Computed values

monoclinic Ti₃Zr₂N₅ (C2/m)
functional: WC
remark: doubtful: the k-mesh, or the interpolation on it, may be too coarse
density of states within about 0.4 eV of the Fermi level: 0.405 states/eV per atom

HfTiO4 (P21212), (010) surface, 5.1 Å film
functional: revPBE
electron affinity: 3.38 eV

wurtzite BN
functional: r2SCAN
mean electronic relative permittivity: 4.460
long-wavelength refractive index (mean over directions): 2.112
birefringence (extraordinary less ordinary index): 0.035
experimental value: BN (hexagonal layered (hBN), P63/mmc): size of the birefringence 0.9 (single crystal, at 250 nm, optically negative, imaging spectroscopic ellipsometry); BN (zincblende, F-43m): electronic permittivity 4.46 (300 K), refractive index 2.117 (nominally at 540-590 nm)

SnMoO5 (P21/m)
functional: rev-vdW-DF2
volume: 12.7 Å³ per atom